DFT results

compound	space group	case	expt.	theory	remark	result
Ba2NaO3	Immm	-	-	r²SCAN	-	average volume per atom 19 A^3/atom
alpha-tantalum hemicarbide	P-3m1	-	resistivity = 49 μΩ cm (293 K)	r²SCAN	-	ρ_ph(300 K) in the ab plane 15.12 micro-ohm cm; phonon-limited electrical resistivity ρ_c at 300 K 12.00 micro-ohm cm; electron-phonon mass enhancement parameter λ 0.194; electronic MFP λ_e (T = 300 K) 17.56 nm
RaSrBr4	R-3m	+2% equibiaxial strain in (0001)	-	PET-MAD-S 1.6+D3(BJ) (machine-learned potential)	-	average volume per atom 37 A^3/atom
SrMnAs	P4/nmm	-	-	rVV10	not the ground state	formation energy per atom -0.5 eV per atom
Mo2AlRh	I4/mmm	-	-	MACE-MPA-0 (machine-learned potential)	-	average volume per atom 15 A^3/atom
B2NP	R3m	+3% equibiaxial strain in (10-10)	-	GFN1-xTB (tight binding)	-	average volume per atom 9 A^3/atom
Ti2TaNbRu4	P4/mmm	-	-	GGA-PBEsol	-	B_0 250 GPa
antiperovskite Mn3PtN	Pm-3m	-	volume = 12.53 Å³/atom (diffraction)	r²SCAN	not the ground state	average volume per atom 13 A^3/atom
CoIn2	I4/mcm	-	-	PET-OMat-S (machine-learned potential)	-	elastic tensor component C44 34.28 GPa; ν (Hill average) 0.277; longitudinal sound velocity v_l (polycrystalline) 3.780 km s⁻¹; polycrystalline transverse sound velocity 2.100 km s⁻¹; Debye temperature Θ_D from the average sound velocity 260.8 K
SrNiGeZn2	Cmcm	-	-	MACE-MPA-0 (machine-learned potential)	without LO-TO splitting	highest optical phonon frequency at Γ 219 cm-1
Mg2ZnCdPt2O8	Imm2	ε_[010] = -1%, uniaxial	-	r²SCAN	-	total (electronic + ionic) dielectric constant 10
Na2Ga2O2SSe	Pm	-	-	r²SCAN	without LO-TO splitting	highest optical phonon frequency at Γ 709 cm-1